Simulation summary

WC-type NTa (uniaxial strain ∥ [0001]: +1.5%) was studied in r2SCAN+SOC, where its mean density of states in a window of roughly ±0.2 eV centred on EF equals 0.017 states/eV per atom, its strain energy per atom equals 5.993 meV atom⁻¹ and its uniaxial tensile stress (negative in compression) equals 11.80 GPa.
Na2O (Fm-3m) (at 2.5 GPa) was studied in revPBE, where its calculated VBM–CBM gap equals 2.3 eV.
Within PBE0@PBE, NaCl-type IRb is found to have a calculated VBM–CBM gap of 5.6 eV. In experiments on IRb (Fm-3m), the band gap is 6.1 eV (rocksalt).
rock-salt CaSe (Fm3̄m, No. 225) ((001) biaxial strain, ε = -1.2%) was studied in PBE+D3, where its strain energy per atom equals 3.154 meV atom⁻¹ and its mean in-plane stress σ∥ (positive = tensile) equals -1.630 GPa.
AlHfN₄Zr₂ (I4̄m2, No. 119) was studied in DFT-PBEsol (remark: without LO-TO splitting), where its highest-frequency Γ mode without LO–TO splitting equals 641 1/cm.
B1 NZr ((001) biaxial strain, ε = -1.5%) was studied in DFT-PBE, where its mean density of states in a window of roughly ±0.2 eV centred on EF equals 0.329 states/eV per atom, its mean Fermi velocity ⟨vF⟩ equals 10.16 10⁵ m/s, its free-carrier plasma energy averaged over all directions equals 8.889 eV, its basal-plane Drude plasma energy ħω_p equals 8.962 eV, its bare c-axis plasma frequency ωp,c equals 8.743 eV and its direction-averaged ρλ equals 6.563 10⁻¹⁶ Ω m². As measured, NZr (Fm-3m) has a plasma energy of 8.08 eV (film, Drude-Lorentz fit to a published dielectric function) and a plasma energy of 8.07 eV (film, 295 K, Drude-Lorentz fit to published optical spectra).
Within HSE06@PBE, cristobalite-type BO₄P (I4̄, No. 82) ((001) biaxial strain, ε = +1%) is found to have a calculated VBM–CBM gap of 9.5 eV.
Within PET-OMAD-S (machine-learned potential), Cl₂Pb (Fm3̄m, No. 225) is found to have a G_Hill of 11.19 GPa, a VRH-averaged elastic modulus E of 30.86 GPa, a c11 of 69.77 GPa, a c12 of 29.08 GPa, a c44 of 7.32 GPa and a Poisson's ratio (Voigt–Reuss–Hill average) of 0.379. As measured, Cl2Pb (orthorhombic, Pnma) has a shear modulus of 10.24 GPa (298 K, Hill average of single-crystal constants, Brillouin scattering elastic constants) and a Poisson's ratio of 0.342 (single crystal, 298 K, isotropic Hill average from single-crystal elastic constants, Brillouin scattering).
6H-CSi (uniaxial strain ∥ [0001]: -0.8%) was studied in PET-OMAD-S (machine-learned potential), where its strain energy per atom equals 1.046 meV atom⁻¹ and its uniaxial tensile stress (negative in compression) equals -4.112 GPa.
Within PET-OMAD-S (machine-learned potential), ordered Cs₀.₂₅Rb₀.₇₅H (Pm3̄m, No. 221) is found to have a G_Hill of 8.04 GPa, a VRH-averaged elastic modulus E of 18.32 GPa, a Γ-point frequency of the computational cell's topmost phonon branch of 601.7 1/cm, a ΔH_mix relative to CsH (Fm3̄m) and RbH (Fm3̄m) of 7.31 meV atom⁻¹, a Poisson's ratio (Voigt–Reuss–Hill average) of 0.139 and a speed of sound (longitudinal, polycrystalline) of 2.539 km/s.
Within DFT-PBEsol, MoNb (Cmme, No. 67) is found to have a mean density of states in a window of roughly ±0.2 eV centred on EF of 0.632 states/eV per atom, a mean Fermi velocity ⟨vF⟩ of 6.354 10⁵ m/s, a G_Hill of 88.34 GPa, a VRH-averaged elastic modulus E of 234.8 GPa, a Poisson's ratio (Voigt–Reuss–Hill average) of 0.329 and a speed of sound (longitudinal, polycrystalline) of 6.007 km/s.
stannite-type Cu₂GeS₄Zn was studied in DFT-PBEsol, where its crystallographic density Dx equals 4.485 g/cm³, its average nearest-neighbor distance equals 2.268 Å, its lattice parameter a equals 5.257 Å, its c equals 10.54 Å and its average S-site bond length (4 nearest neighbors) equals 2.279 Å. When Cu2GeS4Zn (I-42m) is measured, the density is 4.354 g/cm³ (stannite, 300 K, X-ray) and a = 5.342, c = 10.513 Å (stannite, 300 K).
fluorite CdF2 (Fm-3m) (at 9 GPa) was studied in DFT-r2SCAN, where its calculated Eg (direct) equals 4.372 eV. Measurements on CdF2 (Fm-3m) at ambient pressure find a smallest direct gap of 8.7 eV.
wurtzite MgO was studied in DFT-r2SCAN, where its calculated Eg (direct) equals 4.193 eV. When MgO (rock salt, Fm-3m) is measured, the band gap is 7.7 eV.
Within DFT-PBEsol, D022 Al₃Ta (I4/mmm, No. 139) ((110) plane strained biaxially by -3.6%, remaining dimensions unchanged) (remark: doubtful) is found to have a free-carrier plasma energy averaged over all directions of 1.902 eV.
AlIn₂P₃ (I4̄m2, No. 119) was studied in PBE0@PBE, where its calculated VBM–CBM gap equals 2.7 eV.
Within revTPSS, CdSe (Fm3̄m, No. 225) is found to have a calculated VBM–CBM gap of 0.0 eV. In experiments on CdSe (phase not stated), the band gap is 1.7 eV (n-type electrode).
Within DFT-PBEsol, alpha-Sn (uniaxial strain ∥ [110]: -2.4%) is found to have a speed of sound (longitudinal, polycrystalline) of 3.607 km/s, a S-wave velocity of the polycrystalline material of 1.970 km/s and a Debye temperature from elastic constants of 201.2 K. Experiment gives unstrained Sn (I41/amd) a longitudinal speed of sound of 3390 m/s (polycrystal) and a transverse speed of sound of 1600 m/s (298 K, approximate typical value). Experiment gives unstrained Sn (gray, Fd-3m) a Debye temperature of 210 K.
Within DFT-r2SCAN, hexagonal close-packed Zn (remark: doubtful) is found to have a mean density of states in a window of roughly ±0.2 eV centred on EF of 0.173 states/eV per atom.
Ag (Fm-3m) was studied in DFT-r2SCAN, where its e-ph coupling constant equals 0.140 and its mean free path of electrons at 300 K equals 49.34 nm. Experimentally, Ag (Fm-3m) has an electron–phonon coupling constant of 0.1 (point-contact (transport-like) lambda, free-electron model, point-contact spectroscopy).
D022 Al₃V was studied in WC, where its mean atomic volume equals 15 Å³ per atom.
AlB2-type B₂Zr (uniaxial strain ∥ [112̄0]: +1.6%) was studied in DFT-r2SCAN, where its resistivity ρ at 300 K equals 5 uOhm cm. Experimentally, unstrained B2Zr (P6/mmm) has a resistivity of 9.2 μΩ cm (298 K).
Within DFT-PBE, tetragonal BaCu₂S₂ is found to have an electron band mass of 0.24 m₀.
SiGe (P3m1) was studied in GFN1-xTB (tight binding), where its mean atomic volume equals 23 Å³ per atom.